Calculated properties

r2SCAN-L predicts that D024 TiPt3 (remark: doubtful: the average over energy may be far from the value at the Fermi level itself, and can even change the other way) has a density of states within about 0.4 eV of the Fermi level of 0.567 states/eV per atom.
WC predicts that Li2Nb2Se3S [P3m1] has a hole mass (harmonic mean over directions) of 0.662 m_e.
When C20H20F6O4PS12 (P-1) at ambient pressure is measured, the volume is 12.20 Å³/atom (293 K, diffraction). r2SCAN+D3(BJ) gives C20H20F6O4PS12 [P-1] (1 GPa) a volume of 11.0 Å³ per atom.
LAK gives Ti2V2C3 [R3m] (12 GPa) (remark: doubtful: the average over energy may be far from the value at the Fermi level itself, and can even change the other way) a density of states within about 0.2 eV of the Fermi level of 0.362 states/eV per atom.
RS-DDH predicts that Rb2K2ZnP2 [R-3m] (+2.4% strain applied along the [1-100] axis) has a computed band gap of 1.87 eV.
MACE-MPA-0 (machine-learned potential) gives Sc4PtPd2Zn [R-3m] (remark: without LO-TO splitting) a highest zone-center phonon of 198 cm⁻¹.
HSE06+D3(BJ) predicts that C12H10Cl2ZnN2O4 [P-1] (on the lattice of C12H10Cl2HgN2O4) has a computed band gap of 3.90 eV.
MS2 gives 2H-GeC (remark: doubtful: it includes the strain energy of another functional's geometry) an energy relative to the R3m structure of 2.57 meV/atom.